{"compound": "cubic CaF2", "method": "revPBE+D3", "ε_inf": 2.25, "experimental value": "electronic permittivity = 2.05 (fluorite, 300 K, FT-IR reflectivity and transmittance with Lorentz fit)"}